Simulation summary

Calculations on the (101) surface of La2AgO4 (I4/mmm) with r2SCAN yield a work function of 4.74 eV.
With r2SCAN, we obtain for nickel subsulfide (Ni3S2) (R32) a formation energy of -0.43 eV/atom. In the lab, it shows a formation enthalpy of -0.4477 eV/atom (298.15 K, high-temperature oxide-melt solution calorimetry).
Calculations on YSeF (R-3m) with r2SCAN+rVV10 yield a volume of 21.0 Å³/atom. In experiments on YSeF (Pnma), the volume is 21.28 Å³/atom (diffraction).
Calculations on CdZnSi2As4 (I-4) with HSE06 yield a calculated band gap of 1.66 eV.
With PET-MAD, harmonic, on a structure that the potential relaxed and DFT didn't, we obtain for Zn4As2Se (P42/nmc) a lowest optical phonon at Γ (negative if imaginary) by a learned potential of -37 cm⁻¹, a highest phonon at Γ without the LO shift by a learned potential of 252 cm⁻¹, a lowest phonon among the waves that double the cell (negative if imaginary) by a learned potential of -37 cm⁻¹, a most imaginary phonon (negative, or 0 if there is none) by a learned potential of -37 cm⁻¹ and a top of the phonon spectrum by a learned potential of 256 cm⁻¹.
With the free ion's multiplets, we obtain for Na3TmSb2 (Ia-3) a free f ion's effective moment at 300 K of 7.6 μB.
Calculations on Sc3O4 (P-3m1) with r2SCAN (remark: the magnetic order is undecided) yield a largest atomic moment of 0.12 μB, a magnetisation of 0.07 T and a size of the spin polarisation at Fermi level of 26 %.
With r2SCAN, we obtain for Ba2SrSc2O6 (I4/mmm) a bulk modulus of 106 GPa.
Calculations on the (100) surface plane of La3MnFe2C6 (Amm2) with r2SCAN yield a surface energy of 1.42 J/m2.
Calculations on BaCaLaF7 (P21/c) (no spin) with r2SCAN+U yield a volume of 15.0 Å³/atom.
Calculations on Er2MoO5 (C2/m) with r2SCAN yield a formation energy of -3.31 eV/atom.
Calculations on Y2CuO4 (I4/mmm) with r2SCAN+U yield a formation energy of -3.02 eV/atom.
With r2SCAN+U, we obtain for Cu3Os4O12 (P2/m) a largest atomic moment of 0.77 μB, a magnetisation of 0.08 T and a size of the spin polarisation at Fermi level of 33 %.
With r2SCAN, we obtain for B3O3N (P63/m) a bulk modulus of 315 GPa.
With r2SCAN+rVV10, we obtain for Rb9Pt2C4I5 (C2/m) a volume of 38.7 Å³/atom.
Calculations on CrAgIn8 (P4/nmm) with r2SCAN yield a density of 7.56 g/cm³, a cohesive energy of 2.53 eV/atom and a states at Fermi level of 0.37 per eV per atom.
With r2SCAN, we obtain for the (20-21) surface of LuRu3B2 (P6/mmm) a work function of 4.17 eV.
Calculations on GdSc3O6 (P21/c) with r2SCAN (remark: the magnetic order is undecided) yield a largest atomic moment of 6.86 μB.
With the learned potential PET-MAD, at its own relaxed structure and not DFT's, we obtain for BaIrTe3 (C2/m) a volume in a learned potential, at its own relaxed structure of 29.86 Å³ per atom, a formation energy in a learned potential, at its own relaxed structures of -0.940 eV per atom and an energy above rivals in a learned potential, at its own relaxed structures of 139 meV per atom.
With r2SCAN, we obtain for NaFeO3 (R-3) a formation energy of -1.50 eV/atom.
Calculations on Be4Al7BO16 (P1) with r2SCAN yield a volume of 7.9 Å³/atom.
Calculations on lithium borocarbide (LiBC) (P63/mmc) with r2SCAN, from the elastic constants yield a longitudinal sound speed of a polycrystal of 12.61 km/s, a shear sound speed of a polycrystal of 8.03 km/s and a Debye temperature from the elastic constants of 1196 K.
Calculations on SbAsS3 (P21/c) with r2SCAN yield a mass that the first step takes up as O2 of 16.4 %.
With r2SCAN+U, we obtain for Fe3GaO4F4 (Pmc21) a shear modulus of 39 GPa and a Young's modulus of 104 GPa.
Calculations on Zr3Nb2Sn2Si (Ima2) with the RPA on formation and cohesion (on r2SCAN's orbitals) (remark: from hcp Zr and white Sn) yield a formation energy by the RPA of -0.62 eV per atom.
With r2SCAN, we obtain for Nb3In6Si (P-6m2) a density of 7.91 g/cm³, an energy above competing phases of 168 meV/atom, a cohesive energy of 3.93 eV/atom and a states at Fermi level of 0.55 per eV per atom.
Calculations on Y2In3N5 (P2/m) with r2SCAN yield a magnetic moment of 0.00 μB/atom.
With r2SCAN, we obtain for Mn2Nb5O4 (I4/mmm) a bulk modulus of 251 GPa.
Calculations on Ca3CTe (P4/mbm) with r2SCAN yield a magnetic moment of 0.00 μB/atom.
With r2SCAN, we obtain for Tl2Si2O7 (C2/m) a formation energy of -1.98 eV/atom.
Calculations on the (100) surface plane of ZrMn2Fe6 (I41/amd) with r2SCAN yield a surface energy of 2.04 J/m2.
Calculations on Sn2Si (C2221) with HSE06 yield a calculated least direct gap of 1.76 eV and a calculated band gap with spin-orbit coupling of 1.24 eV.